First-principles data

Calculations on ordered ZnGa0.5Al1.5O4 (space group No. 8) with MACE-MPA-0+D3(BJ) (machine-learned potential) yield a volume of 10.2 Å^3/atom.

With LDA, we obtain for SnSi2CGe2 (space group No. 156) (remark: doubtful: it includes the strain energy of another functional's geometry) an E_f of 0.28 eV atom⁻¹.

In experiments on ZrAg (P4/nmm), the volume is 19.85 Å³/atom (diffraction). With GGA-PBEsol, we obtain for B11 ZrAg (space group No. 129) a volume of 19.4 Å^3/atom.

Calculations on Cd4Hg2SeS5 (space group No. 156) with HSE06@PBE yield a theoretical bandgap energy of 1.13 eV.

With GGA-PBEsol, we obtain for ordered In0.5Ga0.25Al0.25N (space group No. 156) a volume of 13.4 Å^3/atom.

With GGA-PBE, we obtain for a two-dimensional (2D) nanosheet of HfSSe (uniaxial ε = +1.6% along the shortest lattice translation) an ionization energy of 5.79 eV.

Calculations on Pd2Pt3 (space group I4/mmm) with SevenNet-0 (machine-learned potential) yield a volume of 15.7 Å^3/atom.

With PBE0@PBE, we obtain for Na2GeS3 (space group No. 36) (fixed Ag2GeS3 cell) a theoretical bandgap energy of 4.03 eV.

With WC, we obtain for ordered Si0.5Ge0.5 (space group No. 51) ((100) plane strained biaxially by -1.2%) an elastic strain energy of 3.538 meV/atom and an average in-plane stress (σxx + σyy)/2 (tensile > 0) of -2.213 GPa.

Measurements on LuCo4B (P6/mmm) find a saturation moment per atom of 0.357 μB. Calculations on LuCo4B (space group No. 191) with r²SCAN yield a magnetization M of 0.76 μB/atom.

Calculations on Pb2SnTiO6 (space group No. 160) (under uniaxial strain of +1.6% in the [0001] direction) with LDA yield a hole eff. mass (directional harmonic avg.) of 0.950 m_e.

With GGA-PBEsol, we obtain for WNbO4 (space group No. 14) a theoretical bandgap energy of 0.00 eV.

With GGA-PBEsol, we obtain for SrTi2GeO6 (space group No. 123) a theoretical bandgap energy of 1.96 eV.

With vdW-DF-C09, we obtain for ordered In0.125Al0.875P0.625As0.375 (space group No. 8) a hole eff. mass (directional harmonic avg.) of 0.302 m_e.

With GGA-PBE, we obtain for nitratine (NaNO3) (space group R-3c) (-1.5% biaxial strain in the (11-20) plane) (remark: doubtful: the differences between the cells may be largely numerical noise or rounding) a me* of 2.47 m_e.

Experiment gives unstrained BN (hexagonal (hBN), P63/mmc) an optical gap of 5.9 eV (electron energy loss spectroscopy). Calculations on h-BN (space group P63/mmc) (-3% uniaxial strain along [1-100]) with revPBE yield a theoretical bandgap energy of 3.64 eV.